{"formula": "Ruddlesden-Popper Ba2PbO4(001)", "case": "13.3 Å thin film", "xc": "optB88-vdW", "ionization energy [eV]": 3.7}
{"formula": "alpha-GeTe", "sg": "R3m", "case": "(11-20) surface, 12.5 Å film", "xc": "PBEsol", "ionization energy [eV]": 4.7}
{"formula": "rutile (TiO2)", "case": "(001) slab, 8.8 Å thin film", "xc": "r²SCAN", "ionization energy [eV]": 6.6, "experiment": "ionisation energy 7.36 eV (single crystal, (001) face, photoelectron spectroscopy)"}
{"formula": "chalcopyrite CuInS2", "sg": "I-42d", "case": "(110) surface, 5.8 Å film", "xc": "r²SCAN", "ionization energy [eV]": 5.3, "experiment": "CuInS2 (I-42d): ionisation energy 5.05 eV"}
{"formula": "BN", "case": "Ge substituting for N in a sheet, 1 in 16", "xc": "SCAN", "ionization energy [eV]": 5.4}
{"formula": "ordered Mo0.25W0.75S2", "case": "sheet", "xc": "LDA", "ionization energy [eV]": 6.0}
{"formula": "Li2TaNbO6", "sg": "Amm2", "case": "(010) surface, 9.8 Å film", "xc": "PBEsol", "ionization energy [eV]": 7.6}
{"formula": "ordered InSe0.5S0.5", "sg": "R3m, rhombohedral", "case": "sheet, thickness of 3 layers", "xc": "PBE+D3", "remark": "doubtful", "ionization energy [eV]": 6.0}